Simulation summary

formula & symmetry & system & functional & remark & result & expt. \\
\hline
WMoCo6 & P-6m2 & - & EAM (force field) & - & volume 12.2 Å³ per atom & - \\
Pb$_2$HfTiO$_6$ & No. 107 & - & WC & doubtful & mean electron mass 0.90 electron masses & - \\
YZr$_3$ & No. 221 & - & DFT-r2SCAN & - & mean Fermi velocity 3.475 10⁵ m/s & - \\
ordered Cd$_{0.5}$Zn$_{0.5}$Se & No. 115 & ε$_{biax}$ = +1% in the (001) plane & AM05 & - & calculated smallest direct gap 0.774 eV & unstrained Cd0.5Zn0.5Se (alloy, F-43m): band gap 2.1 eV (experimental value quoted from Adachi's 2009 compilation) \\
ferroelectric lithium niobate & No. 161 & uniaxially strained by -3% along [11$\bar{2}$0] & DFT-PBE & doubtful & mean electron mass 1.11 electron masses & - \\
In4Te2SeS & P3m1 & - & PBE+D3(BJ) & - & volume 31.3 Å³ per atom & - \\
CoPd$_2$Ni & No. 65 & - & PET-OMat-S (machine-learned potential) & - & energy of formation 0.05 eV per atom & - \\
hcp tantalum & No. 194 & - & DFT-PBEsol & - & density 16.57 g/cm³; mean distance to the nearest neighbour 2.870 Å; lattice constant a 2.870 Å; lattice constant c 5.086 Å; mean distance from the Ta site to its 12 nearest neighbours 2.952 Å & Ta (Im-3m): density 16.6 g/cm³ (bulk) \\